Crystal	Space group	Case	Theory	Remark	Result	experiment
4H-germanium	No. 194	-	optB88-vdW	-	C44 34.19 GPa; Voigt-Reuss-Hill Poisson ratio ν_VRH 0.223; Vickers hardness HV from an empirical formula 5.891 GPa; longitudinal acoustic velocity (polycrystalline average) 4.700 km/s; speed of sound (shear waves, polycrystal) 2.806 km/s; ΘD (elastic) 319.0 K	Ge (Fd-3m): Poisson's ratio 0.28, Vickers hardness 8 GPa, longitudinal speed of sound 5.5 km/s (single crystal), transverse speed of sound 3.1 km/s (293 K); Ge (phase not stated): Debye temperature 354 K (80 K, calorimetric)
Bi₂GeS₄	No. 166	-	LDA	doubtful: it relaxed to a cell whose proportions differ from the given one's by over 8%	C44 9.98 GPa; Voigt-Reuss-Hill Poisson ratio ν_VRH 0.403; longitudinal acoustic velocity (polycrystalline average) 3.275 km/s; speed of sound (shear waves, polycrystal) 1.320 km/s; ΘD (elastic) 160.5 K	-
Sn2SSe	P4/mmm	on the lattice of Cd2SSe	SevenNet-l3i5 (machine-learned potential)	-	C44 1.67 GPa	-
fcc titanium	-	-	revPBE	-	C44 58.79 GPa	-
AlCa₄Ga₃H₄Si₄	No. 156	-	MACE-MPA-0 (machine-learned potential)	-	C44 42.46 GPa; Voigt-Reuss-Hill Poisson ratio ν_VRH 0.234; longitudinal acoustic velocity (polycrystalline average) 5.947 km/s; speed of sound (shear waves, polycrystal) 3.503 km/s; ΘD (elastic) 449.7 K	-
As₂Ga₃P	No. 119	-	GFN1-xTB (tight binding)	-	C44 37.83 GPa; Voigt-Reuss-Hill Poisson ratio ν_VRH 0.282; Vickers hardness HV from an empirical formula 4.655 GPa; longitudinal acoustic velocity (polycrystalline average) 4.701 km/s; speed of sound (shear waves, polycrystal) 2.589 km/s; ΘD (elastic) 300.1 K	-
ordered Si₀.₅Ge₀.₅	No. 156	-	PET-MAD-S 1.6 (machine-learned potential)	-	C44 42.38 GPa; Voigt-Reuss-Hill Poisson ratio ν_VRH 0.246; Vickers hardness HV from an empirical formula 7.151 GPa; longitudinal acoustic velocity (polycrystalline average) 5.999 km/s; speed of sound (shear waves, polycrystal) 3.483 km/s; ΘD (elastic) 414.3 K	-
AgAuIn₈Pd₂	No. 89	-	PET-OMat-S (machine-learned potential)	-	C44 11.10 GPa; Voigt-Reuss-Hill Poisson ratio ν_VRH 0.392; longitudinal acoustic velocity (polycrystalline average) 2.922 km/s; speed of sound (shear waves, polycrystal) 1.234 km/s; ΘD (elastic) 148.0 K	-
Na2AgI3	P-3m1	-	MACE-MPA-0 (machine-learned potential)	-	C44 8.81 GPa; Voigt-Reuss-Hill Poisson ratio ν_VRH 0.328; longitudinal acoustic velocity (polycrystalline average) 2.567 km/s; speed of sound (shear waves, polycrystal) 1.300 km/s; ΘD (elastic) 135.6 K	-
Ca₂H₃NO₆	No. 189	-	r2SCAN	doubtful: the cell is unstable against strain in DFT	C44 5.52 GPa; Voigt-Reuss-Hill Poisson ratio ν_VRH 0.389	-
Al₃LaO₆	No. 146	-	MACE-MPA-0 (machine-learned potential)	-	C44 71.80 GPa; Voigt-Reuss-Hill Poisson ratio ν_VRH 0.283; longitudinal acoustic velocity (polycrystalline average) 7.871 km/s; speed of sound (shear waves, polycrystal) 4.330 km/s; ΘD (elastic) 660.3 K	-
Ba₂InO₆Sb	No. 123	-	PET-MAD-S 1.6 (machine-learned potential)	-	C44 69.84 GPa; Voigt-Reuss-Hill Poisson ratio ν_VRH 0.246; longitudinal acoustic velocity (polycrystalline average) 5.871 km/s; speed of sound (shear waves, polycrystal) 3.406 km/s; ΘD (elastic) 461.9 K	-
AlCoNi	No. 156	-	SevenNet-0 (machine-learned potential)	-	C44 75.84 GPa; Voigt-Reuss-Hill Poisson ratio ν_VRH 0.340; longitudinal acoustic velocity (polycrystalline average) 5.925 km/s; speed of sound (shear waves, polycrystal) 2.915 km/s; ΘD (elastic) 428.2 K	-
NaBr	Fm-3m	on the lattice of AgBr	PBEsol	-	C44 9.81 GPa; Voigt-Reuss-Hill Poisson ratio ν_VRH 0.309; longitudinal acoustic velocity (polycrystalline average) 4.035 km/s; speed of sound (shear waves, polycrystal) 2.120 km/s; ΘD (elastic) 248.4 K	unstrained NaBr (Fm-3m): Poisson's ratio 0.27 (single crystal, 300 K, isotropic average of handbook single-crystal elastic constants), transverse speed of sound 1.885 km/s (298 K); unstrained NaBr (NaCl structure, Fm-3m): longitudinal speed of sound 3.33 km/s (polycrystal, derived from elastic constants and density, VRH average), Debye temperature 224 K (from elastic constants, near 0 K); unstrained NaBr (NaCl type, Fm-3m): C44 9.9 GPa (single crystal, 298 K)
CdPbSeTe	No. 160	-	PET-OMat-S (machine-learned potential)	-	C44 15.41 GPa; Voigt-Reuss-Hill Poisson ratio ν_VRH 0.348; longitudinal acoustic velocity (polycrystalline average) 2.971 km/s; speed of sound (shear waves, polycrystal) 1.433 km/s; ΘD (elastic) 155.6 K	-
ordered SnS₁.₇₅Se₀.₂₅	No. 156	-	SevenNet-l3i5+D3(BJ) (machine-learned potential)	-	C44 7.66 GPa; Voigt-Reuss-Hill Poisson ratio ν_VRH 0.272	-
WZ aluminum arsenide	-	-	PET-OMAD-S+D3(BJ) (machine-learned potential)	-	C44 27.24 GPa; Voigt-Reuss-Hill Poisson ratio ν_VRH 0.293; Vickers hardness HV from an empirical formula 5.083 GPa; longitudinal acoustic velocity (polycrystalline average) 5.503 km/s; speed of sound (shear waves, polycrystal) 2.975 km/s; ΘD (elastic) 351.5 K	AlAs (F-43m): longitudinal speed of sound 5.7 km/s (approximate, derived from GaAs/AlAs superlattice line frequencies with elastic model, along growth axis, Raman folded acoustic phonons); AlAs (sphalerite, F-43m): microindentation hardness 500 kgf/mm², Debye temperature 417 K; AlAs (zincblende, F-43m): Poisson's ratio 0.3
AlCo₃FePd₃	No. 115	-	EAM (force field)	-	C44 77.23 GPa	-
SnSi2CGe2	P3m1	-	PET-MAD-S 1.6+D3(BJ) (machine-learned potential)	-	C44 47.28 GPa; Voigt-Reuss-Hill Poisson ratio ν_VRH 0.244; Vickers hardness HV from an empirical formula 8.319 GPa; longitudinal acoustic velocity (polycrystalline average) 5.825 km/s; speed of sound (shear waves, polycrystal) 3.391 km/s; ΘD (elastic) 418.4 K	-
AlAs₂B	No. 160	-	SevenNet-l3i5 (machine-learned potential)	-	C44 30.36 GPa; Voigt-Reuss-Hill Poisson ratio ν_VRH 0.302; Vickers hardness HV from an empirical formula 5.005 GPa; longitudinal acoustic velocity (polycrystalline average) 5.324 km/s; speed of sound (shear waves, polycrystal) 2.836 km/s; ΘD (elastic) 354.1 K	-
HfN₅Ti₂Zr₂	No. 166	-	SevenNet-l3i5 (machine-learned potential)	-	C44 147.4 GPa	-
C₆In	No. 191	-	PET-OMat-S (machine-learned potential)	-	C44 4.34 GPa	-
Al₄CoNiRu₂	No. 166	-	PET-OMat-S (machine-learned potential)	-	C44 100.8 GPa; Voigt-Reuss-Hill Poisson ratio ν_VRH 0.256; longitudinal acoustic velocity (polycrystalline average) 6.850 km/s; speed of sound (shear waves, polycrystal) 3.923 km/s; ΘD (elastic) 556.3 K	-
ordered AlP₀.₄As₀.₆	No. 160	-	GFN1-xTB (tight binding)	-	C44 27.45 GPa; Voigt-Reuss-Hill Poisson ratio ν_VRH 0.297; Vickers hardness HV from an empirical formula 4.829 GPa; longitudinal acoustic velocity (polycrystalline average) 5.834 km/s; speed of sound (shear waves, polycrystal) 3.133 km/s; ΘD (elastic) 374.6 K	-
SeTe₂Zn₃	No. 186	-	Stillinger-Weber (force field)	-	C44 25.23 GPa	-
C₈NbSi₇	No. 160	-	SevenNet-l3i5 (machine-learned potential)	-	C44 73.31 GPa; Voigt-Reuss-Hill Poisson ratio ν_VRH 0.278; longitudinal acoustic velocity (polycrystalline average) 9.556 km/s; speed of sound (shear waves, polycrystal) 5.297 km/s; ΘD (elastic) 791.1 K	-
ScGa2AlS6	R3	-	MACE-MPA-0 (machine-learned potential)	-	C44 11.65 GPa; Voigt-Reuss-Hill Poisson ratio ν_VRH 0.373; longitudinal acoustic velocity (polycrystalline average) 5.130 km/s; speed of sound (shear waves, polycrystal) 2.312 km/s; ΘD (elastic) 289.2 K	-
aluminum	-	-	vdW-DF-cx	-	C44 37.17 GPa	C44 28.3 GPa (fcc, single crystal)
Hg4SeSTe2	P4/mmm	-	PET-OMat-S (machine-learned potential)	-	C44 15.77 GPa; Voigt-Reuss-Hill Poisson ratio ν_VRH 0.340; longitudinal acoustic velocity (polycrystalline average) 2.849 km/s; speed of sound (shear waves, polycrystal) 1.403 km/s; ΘD (elastic) 157.6 K	-
Ba₂O₆SnTa	No. 123	-	MACE-MPA-0 (machine-learned potential)	-	C44 66.92 GPa; Voigt-Reuss-Hill Poisson ratio ν_VRH 0.210; longitudinal acoustic velocity (polycrystalline average) 5.131 km/s; speed of sound (shear waves, polycrystal) 3.109 km/s; ΘD (elastic) 414.4 K	-
indium monotelluride	No. 194	external pressure of 2 GPa	PBE+D3(BJ)	-	C44 13.72 GPa	-
cubic perovskite cesium tin chloride	-	-	RPBE	-	C44 6.54 GPa; Voigt-Reuss-Hill Poisson ratio ν_VRH 0.293; longitudinal acoustic velocity (polycrystalline average) 3.184 km/s; speed of sound (shear waves, polycrystal) 1.723 km/s; ΘD (elastic) 170.4 K	-